crystal  space group  system  theory  result  lab value
AlCo8  I4/mmm  -  DFT-PBEsol  cell volume per atom 10.6 A^3/atom  -
Nb3Pd  Cmmm  -  HSE12s  electronic DOS in a window of about ±0.2 eV centered on the Fermi energy 0.705 states/eV per atom; average Fermi velocity 5.468 10⁵ m/s  -
SrIrIn2  Cmcm  (001) surface, 12.1 Å film  DFT (LDA)  theoretical E_gap 0.00 eV  -
monoclinic AgCNS  -  -  hybrid DFT (HSE06)  cell volume per atom 20.1 A^3/atom  volume = 17.71 Å³/atom (diffraction)
Ga2AlAsSe3  Cm  (010) surface, 3.9 Å film  DFT-PBEsol  EA 3.53 eV  -
B3N6NaPb2Sr2  Fmmm  -  PET-OMAD-S (machine-learned potential)  G_VRH 51.83 GPa; modulus of elasticity (Hill average) 126.7 GPa; frequency of the highest optical mode at Γ in the computed cell 1665 cm-1; Poisson's ratio (Voigt–Reuss–Hill average) 0.222; aggregate compressional wave velocity V_P 5.024 km s⁻¹; aggregate shear-wave velocity V_S 3.002 km s⁻¹  -
NiRh4Si2 (0001) surface  R-3m  13.1 Å thick film  r2SCAN+rVV10  theoretical E_gap 0.00 eV  -
GaO6Sc3  R-3  point defect Pb_Sc, site fraction 1/12  DFT (r2SCAN)  ΔE_sub 8.24 eV  -